Calculated properties

Within r2SCAN, O₆Sn₂Ti in Cmmm is found to have a compression modulus of 216 GPa.
La3SbS6 in P21 was studied in r²SCAN+rVV10, where its compression modulus equals 45 GPa.
KCuO in I4/mmm was studied in r2SCAN, where its compression modulus equals 35 GPa.
InPd₇ in Fm-3m was studied in r2SCAN, where its compression modulus equals 174 GPa.
Within r²SCAN+rVV10, Se₄Sr₃Zn in P-43m is found to have a compression modulus of 37 GPa.
LiMoS₂ in P-1 was studied in r2SCAN, where its compression modulus equals 87 GPa.
CaNiIn2 in Cmcm was studied in PBEsol, where its compression modulus equals 66 GPa.
BCu₁₆In₇O₃₂ in C2 was studied in r²SCAN+U, where its compression modulus equals 158 GPa.
Within r²SCAN+U, Ga₈O₂₄V₇Y in P-3m1 is found to have a compression modulus of 212 GPa.
Within r²SCAN+U, CrNi₁₆O₄₈Sr₁₅ in P1 is found to have a compression modulus of 91 GPa.
Within r²SCAN+rVV10, AsCaKO₄ in R-3 is found to have a compression modulus of 57 GPa.
Within r2SCAN, FeHf₅Sb₂ in I4/mcm is found to have a compression modulus of 120 GPa.
Within r²SCAN+U, O₄SnV in I4₁md is found to have a compression modulus of 218 GPa.
MgGeBr4 in R-3m was studied in r²SCAN+rVV10, where its compression modulus equals 20 GPa.
Within PBEsol, Al₄Au₄Sr₃ in I-43m is found to have a compression modulus of 69 GPa.
B₆Fe₃Ni₂₀ in Fm-3m was studied in r2SCAN, where its compression modulus equals 242 GPa.
Ti₃Zr in P6₃/mmc was studied in PBEsol, where its compression modulus equals 112 GPa.
Within r2SCAN, GaPtZr₆ in P4/mmm is found to have a compression modulus of 115 GPa.
α-MoO₄Zn was studied in r2SCAN, where its compression modulus equals 73 GPa.
Ni₂Sc₂Sn in P4/mbm was studied in r2SCAN, where its compression modulus equals 112 GPa.
Within r2SCAN, Al₆FeRh₅ in Immm is found to have a compression modulus of 201 GPa.
Within r2SCAN, Cu₃GeNi₄O₄₈V₁₆ in C2 is found to have a compression modulus of 70 GPa.
GeTeZr₂ in P6₃/mmc was studied in r²SCAN+rVV10, where its compression modulus equals 106 GPa.
Within r2SCAN, AlFe₃Pt₄ in Pmmm is found to have a compression modulus of 213 GPa.
Within r2SCAN, B₄VW₂ in Immm is found to have a compression modulus of 327 GPa.
Cr3Si-type AlNb₃ was studied in r2SCAN, where its compression modulus equals 168 GPa. In the lab, AlNb3 (Pm-3n) shows a bulk modulus of 177 GPa (powder).
PtB in R-3m was studied in r2SCAN, where its compression modulus equals 205 GPa.
O₃₂VW₇Zn₁₆ in C2 was studied in r²SCAN+U, where its compression modulus equals 92 GPa.
Within r²SCAN+rVV10, α-cristobalite SiO2 in P41212 is found to have a compression modulus of 18 GPa. When it is measured, the bulk modulus is 16.4 GPa (Hill average of Brillouin-scattering elastic constants).
La₃PdSb₂ in Pnma was studied in r2SCAN, where its compression modulus equals 63 GPa.
Within r2SCAN, YMoN2 in P-1 is found to have a compression modulus of 202 GPa.
Within r2SCAN, La3Pt4Zn7 in C2/m is found to have a compression modulus of 98 GPa.